Computed values

compound, space group, case, theory, calculated Eg^dir [eV], experiment
Ag7AsS6, No. 198, -, BEEF-vdW, 0.61, -
MnCoNiLi3O6, No. 5, -, PBE0, 4.34, -
LTB (Li2B4O7), No. 110, -, rVV10, 5.77, optical gap = 7.3 eV (absorption edge)
Hg3AsS4Br, P63mc, -, PBE0, 3.36, -
β-cadmium tellurite, No. 62, -, HSE06, 3.98, -
Cd3Cs2Te4, No. 72, -, HSE06, 2.46, "band gap = 2.45 eV (single crystal, direct, undoped)"
BaLiB9O15, No. 167, -, r²SCAN0, 8.45, -
beta-uranium(VI) oxide, -, -, HSEsol, 3.37, band gap = 2.17 eV (experimental value quoted from Idriss)
2H-tungsten diselenide, -, structure from r2SCAN with the rVV10 vdW correction, G0W0 from HSE06, 2.01, smallest direct gap = 1.62 eV (spectroscopic ellipsometry)
lorándite TlAsS2, -, structure from r2SCAN with the rVV10 vdW correction, r²SCAN0, 3.21, "band gap = 2.25 eV (lorandite, single crystal, polarized optical spectroscopy)"
γ-CuI, F-43m, -, MS2, 1.43, "band gap = 3.12 eV (γ, zincblende, 0 K, direct)"
thallium bismuth sulfide (TlBiS2), No. 166, -, SCAN, 0.60, band gap = 0.4 eV
wurtz-stannite GaCd2AgS4, -, at the r2SCAN geometry, G0W0 from r²SCAN, 2.41, "optical gap = 2.15 eV (orthorhombic, 300 K)"
magnesite (magnesium carbonate), -, -, HSE06, 7.76, -
jeppeite (potassium hexatitanate), No. 12, -, HSE06, 4.63, band gap = 3.5 eV (powder)
double perovskite barium magnesium tungstate, No. 225, at the r2SCAN geometry, r²SCAN0, 5.42, -
In2Ba2Se5, No. 61, structure from r2SCAN with the rVV10 vdW correction, HSE06, 2.36, -
VPbO3Cl, No. 62, -, PBE+D3, 2.21, "band gap = 2.25 eV (powder, diffuse reflectance)"
RbAuCl4, C2/c, -, LDA, 1.88, -
thorium oxyselenide (ThOSe), No. 129, -, SCAN, 1.21, "band gap = 1.65 eV (single crystal, single-crystal optical absorption)"
rhombohedral chromium tribromide, -, -, HSE06, 3.23, "optical gap = 1.48 eV (1.6 K, photoluminescence)"
KAg2PS4, I-42m, on the r2SCAN structure, HSE06, 2.81, -
lithium fluoride (LiF), -, -, PBE0, 12.29, band gap = 13.6 eV (NaCl structure)
rhombohedral bismuth telluride, -, structure from r2SCAN with the rVV10 vdW correction, mTASK, 1.19, smallest direct gap = 0.18 eV